{"formula": "Rh", "sg": "Fm-3m", "xc": "BLYP", "near-Fermi-level density of states (DOS, window half-width ≈ 0.4 eV) [states/eV per atom]": 1.637}
{"formula": "zinc-blende InP", "case": "(001) plane strained biaxially by +0.75%", "xc": "Vashishta (force field)", "strain energy per atom [meV/atom]": 0.832, "avg. in-plane stress (+ = tension) [GPa]": 0.699}
{"formula": "cubic CsSrCl3", "xc": "r2SCAN meta-GGA", "electron effective mass [m0]": 0.42}
{"formula": "AlSb", "sg": "F-43m", "case": "+1.8% shear strain between [001] and [110]", "xc": "DFT (PBE)", "hole conductivity effective mass (directional harmonic mean) [m0]": 0.170, "strain energy per atom [meV/atom]": 1.112, "shear stress σs [GPa]": 0.654, "measured": "unstrained AlSb (F-43m): hole mass = 0.4 m_e"}
{"formula": "TlInS2-II", "sg": "R-3m", "xc": "DFT (PBEsol)", "cell volume per atom [Å³/atom]": 23.4, "measured": "volume = 23.39 Å³/atom (diffraction)"}
{"formula": "zinc-blende ZnSe", "sg": "F-43m", "xc": "DFT (PBEsol)", "mass density [g/cc]": 5.341, "mean nearest-neighbour distance [Å]": 2.443, "length of lattice vector a [Å]": 5.641, "average nearest-neighbor distance at the 4-coordinate Se site [Å]": 2.443, "measured": "density = 5.265 g/cm³ (CVD), a = 5.65 Å (zinc blende)"}
{"formula": "zinc-blende AlAs", "case": "uniaxial strain ∥ [111]: -1%", "xc": "DFT (PBE)", "hole conductivity effective mass (directional harmonic mean) [m0]": 0.230, "strain energy per atom [meV/atom]": 0.928, "uniaxial stress σ (positive in tension) [GPa]": -1.225}
{"formula": "indium scandium nitride (In2ScN3)", "sg": "P-3m1", "xc": "DFT (PBEsol)", "elastic modulus C13 [GPa]": 99.93, "elastic modulus C33 [GPa]": 354.0, "elastic modulus C44 [GPa]": 92.09, "VRH Poisson's ratio": 0.257, "longitudinal wave velocity of the polycrystalline aggregate [km/s]": 6.815, "shear sound speed (polycrystalline) [km/s]": 3.896}